DFT results

* Zr3I2Br4 (P3m1, no. 156): r²SCAN+rVV10 E_f -1.3 eV/atom
* Li8NpSe6 (R-3, no. 148): r²SCAN shifted to the HSE06 gap theoretical absorption edge offset above Eg 0.16 eV, direct optical absorption onset E_onset at 10 μm⁻¹ 3.02 eV, direct absorption coefficient at 589 nm 0.00 per μm, maximum theoretical PV efficiency for a 0.5-micrometer-thick absorber (direct absorption only) 8.1 %
* CsGa2H3P2O10 (P21/c, no. 14): DFT-r2SCAN Vzz at the Cs nucleus -9.64 ×10²¹ V/m², EFG asymmetry (Cs) 0.21, Cs quadrupolar coupling constant CQ (absolute value) 0.799 MHz, highest ν_NQR(Cs) 0.171 MHz, Vzz at the Ga nucleus 5.12 ×10²¹ V/m², EFG asymmetry (Ga) 0.69
* AlCr3VS8 (R3m, no. 160): DFT-r2SCAN electron effective mass m* 2.80 m_0
* LiAcNH (P4/nmm): DFT-r2SCAN Vzz at the N nucleus -0.056 ×10²¹ V/m², EFG asymmetry (N) 0.00, N quadrupolar coupling constant CQ (absolute value) 0.028 MHz, highest ν_NQR(N) 0.021 MHz, Vzz at the H nucleus -0.089 ×10²¹ V/m², EFG asymmetry (H) 0.00
* Rb2CuV2O4(PO4)2 (P21/c, no. 14): DFT-r2SCAN μ0M 0.043 T
* tetragonal LaVO4: r²SCAN + SOC spin-splitting energy ΔE (VB) 0.00 meV, α (VB spin splitting) 0.00 eV Å, spin splitting of the conduction band 0.00 meV, conduction band spin splitting parameter αc 0.00 eV Å
* Ca6Si2NF (Fm-3m): DFT-r2SCAN Ca–N nearest-neighbor distance 2.31 angstrom, Ca–F nearest-neighbor distance 2.45 angstrom, Ca–Si nearest-neighbor distance 3.37 angstrom
* EuYbHg2Bi4 (I4mm, no. 107): r²SCAN+rVV10 per-atom electron population of the occupied Hg(5d) states 9.9, centre of gravity of the occupied Hg 5d states with respect to the Fermi energy -7.63 eV, per-atom electron population of the occupied Bi(6s) states 1.8, centre of gravity of the occupied Bi 6s states with respect to the Fermi energy -10.99 eV, per-atom electron population of the occupied Bi(6p) states 3.3, centre of gravity of the occupied Bi 6p states with respect to the Fermi energy -2.74 eV
* Ge3S2Cl2 (C2/m): r²SCAN+rVV10 shifted to the HSE06 gap refractive index in the long-wavelength limit 2.83, electronic dielectric constant 8.00, RI at 589 nm 3.31, long-wavelength birefringence 0.159, birefringence Δn at 589 nm 0.587, direct optical absorption onset E_onset at 1 μm⁻¹ 2.14 eV
* Al2PuAmO6 (I-42m, no. 121): r²SCAN+U on-site magnetic moment m_Pu 4.48 Bohr magnetons, on-site magnetic moment m_Am 5.59 Bohr magnetons
* DySbI6 (C2, no. 5): r²SCAN+rVV10 hole effective mass at 7° from the normal to the bc plane 0.80 m_0, hole eff. mass (7° from c) 1.5 m_0, mh* (∥ b) 1.9 m_0
* RbTiSnCl6 (C2, no. 5): r²SCAN+U+rVV10 V/N 30 Å³ per atom
* Ba2LaOsO6 (C2/m): r²SCAN shifted to the HSE06 gap refractive index in the long-wavelength limit 2.19, electronic dielectric constant 4.79, RI at 589 nm 2.31, long-wavelength birefringence 0.045, birefringence Δn at 589 nm 0.085, direct optical absorption onset E_onset at 1 μm⁻¹ 2.83 eV
* KCuSe3 (C2/c): r²SCAN+rVV10 absorptive part of the interband relative permittivity at 0.5 eV 30, absorptive part of the interband relative permittivity at 0.75 eV 23, absorptive part of the interband relative permittivity at 1 eV 16, absorptive part of the interband relative permittivity at 1.25 eV 11, absorptive part of the interband relative permittivity at 1.5 eV 9.3, absorptive part of the interband relative permittivity at 2 eV 5.9
* LaSc3Te6 (P21/m, no. 11): r²SCAN shifted to the HSE06 gap + SOC theoretical absorption edge offset above Eg 0.04 eV, direct optical absorption onset E_onset at 10 μm⁻¹ 1.75 eV, direct absorption coefficient at 589 nm 21 per μm, maximum theoretical PV efficiency for a 0.5-micrometer-thick absorber (direct absorption only) 7.6 %
* CoV3O8 (P1, no. 1): r²SCAN+U maximum local spin magnetic moment μ_spin within a sphere 2.48 Bohr magnetons; vs experimental value: CoV3O8 (alpha, orthorhombic Ibam): ordered moment = 3.53 μB (for Co, 5 K, single crystal neutron diffraction)
* AgAuSn2 (R3m, no. 160): DFT-r2SCAN volume-normalised absorption cross-section of a small spherical particle in water over 400–700 nm 13 μm²/μm³, volume-normalised absorption cross-section of a small spherical particle in water over 700–1350 nm 2.3 μm²/μm³
* Sc3Mg2Zr2 (Cmmm, no. 65): DFT-r2SCAN elastic modulus c11 124 GPa, elastic modulus c12 33.5 GPa, elastic modulus c13 27.6 GPa, elastic modulus c22 132 GPa, elastic modulus c23 6.3 GPa, elastic modulus c33 134 GPa
* MoP2O7 (P21, no. 4): r²SCAN+U elastic modulus c11 152 GPa, elastic modulus c12 46.3 GPa, elastic modulus c13 48.8 GPa, elastic modulus c22 109 GPa, elastic modulus c23 73.6 GPa, elastic modulus c33 94.5 GPa
* cubic struvite analogue CsMgAsO4·6H2O: r²SCAN shifted to the HSE06 gap refractive index in the long-wavelength limit 1.51, electronic dielectric constant 2.29, RI at 589 nm 1.53, V-number 67, direct optical absorption onset E_onset at 1 μm⁻¹ 6.97 eV, theoretical absorption edge offset above Eg 0.80 eV
* SmNi9In2 (P4/mbm, no. 127): DFT-r2SCAN Sm 5d PDOS at EF (states/eV/Sm atom) 0.33, Ni 3d PDOS at EF (states/eV/Ni atom) 0.81, In 5s PDOS at EF (states/eV/In atom) 0.060, In 5p PDOS at EF (states/eV/In atom) 0.25
* Fe3ZnGe (R-3m): DFT-r2SCAN E_f 0.1 eV/atom
* C9H6S2 (P-1, no. 2): r²SCAN+rVV10 shifted to the HSE06 gap refractive index in the long-wavelength limit 2.14, electronic dielectric constant 4.56, RI at 589 nm 2.41, long-wavelength birefringence 0.960, birefringence Δn at 589 nm 1.409, direct optical absorption onset E_onset at 1 μm⁻¹ 2.49 eV